Compound & Symmetry & System & measured & Theory & Remark & Result \\
\hline
NbLa3O7 & Cmcm & - & - & r2SCAN & doubtful & electron effective mass 1.51 m_e \\
Al2CuNi & P4/mmm & - & - & r2SCAN & - & formation energy -0.48 eV/atom \\
ZrHfCN & P2/m & ordered P2/m structure with 25% unlike-atom pairs & - & PW91 & - & volume 12.5 Å³/atom \\
MnCoNi2 & Pmmm & - & - & r2SCAN & - & density of states within about 0.4 eV of the Fermi level 0.804 states/eV per atom; largest spin moment on one atom 3.740 μB \\
Ta2N2PI & Pc & - & - & LDA & - & calculated band gap 0.00 eV \\
WAs2 & C2/m & -0.8% biaxial strain in the (010) plane & - & PBE & - & density of states within about 0.2 eV of the Fermi level 0.404 states/eV per atom; energy relative to the unstrained cell 2.286 meV/atom; mean in-plane stress, positive in tension -2.639 GPa \\
Ca2YInTe5 & P21 & - & - & PBE & - & hole mass (harmonic mean over directions) 0.310 m_e; shear modulus (Hill average) 13.12 GPa; Young's modulus (Hill average) 34.48 GPa; Poisson's ratio (Hill average) 0.314; longitudinal speed of sound in a polycrystal 3.059 km/s \\
Sn2Hf4CN & P-3m1 & lattice fixed to that of Ti4Sn2CN & - & PBEsol & - & density of states within about 0.2 eV of the Fermi level 0.290 states/eV per atom \\
Na3SbS4 & I-43m & - & - & MACE-MPA-0+D3(BJ) (machine-learned potential) & - & longitudinal speed of sound in a polycrystal 3.715 km/s; transverse speed of sound in a polycrystal 1.731 km/s; elastic Debye temperature 206.4 K \\
V2Sc2GeSi & P4mm & under uniaxial strain of +1% in the [100] direction & - & LDA & - & density of states within about 0.2 eV of the Fermi level 1.119 states/eV per atom; largest spin moment on one atom 0.000 μB \\
Rb2PbCdCl6 & P4/mmm & - & - & PBEsol & - & volume 31.7 Å³/atom \\
δ′-NbN & P63/mmc & - & volume = 10.55 Å³/atom (diffraction) & TPSS & - & volume 11.1 Å³/atom \\
Ag & Fm-3m & - & shear modulus = 30 GPa (fcc), Young's modulus = 80 GPa (fcc, 293 K), C11 = 122 GPa (cubic, single crystal, 298 K, adiabatic), C12 = 93.4 GPa (fcc, 298 K), C44 = 46 GPa (single crystal, 300 K), Poisson's ratio = 0.37 (fcc, 298 K) & MACE-MPA-0 (machine-learned potential) & - & shear modulus (Hill average) 26.23 GPa; Young's modulus (Hill average) 71.15 GPa; elastic constant C11 100.4 GPa; elastic constant C12 73.52 GPa; elastic constant C44 40.99 GPa; Poisson's ratio (Hill average) 0.356 \\
NiHf6Sb2 & P-62m & -1% isotropic strain within the (0001) plane & - & PBE & - & density of states within about 0.2 eV of the Fermi level 0.610 states/eV per atom \\
rocksalt LaTe & - & - & volume = 33.11 Å³/atom (diffraction) & r2SCAN & - & volume 34.2 Å³/atom \\
Al4P3As & Cm & - & - & PBEsol+D3 & doubtful: it includes the strain energy of another functional's geometry & formation energy -0.53 eV/atom \\
PdLu4Ge8 & Pmm2 & at 10 gigapascals & - & CHGNet 0.3.0 (machine-learned potential) & - & volume 18.2 Å³/atom \\
AlGa2N3 & P3m1 & -0.5% isotropic strain within the (0001) plane & AlGa2N3 (alloy, P63mc): band gap = 4.09 eV (film, photoluminescence peak) & HSE06@PBE & - & calculated band gap 3.72 eV \\
MgSn & Fm-3m & - & - & PET-OMat-S (machine-learned potential) & - & volume 27.0 Å³/atom \\
InCu & P4/mmm & - & - & rSCAN & - & density of states within about 0.2 eV of the Fermi level 0.344 states/eV per atom; mean Fermi velocity 11.57 10⁵ m/s \\
GePdO2 & Imma & - & - & PBE & - & density of states within about 0.4 eV of the Fermi level 0.168 states/eV per atom; highest zone-centre vibration of the computed cell 586.3 cm⁻¹ \\
MoReS2Se2 & P-6m2 & - & - & PBE & doubtful: it includes the strain energy of another functional's geometry & formation energy -0.47 eV/atom \\
3R-MoS2 & R3m & - & volume = 17.61 Å³/atom (diffraction) & LDA & - & volume 16.8 Å³/atom \\
Ti2HfZrO8 & P-1 & - & - & PBE & - & electron effective mass 1.04 m_e \\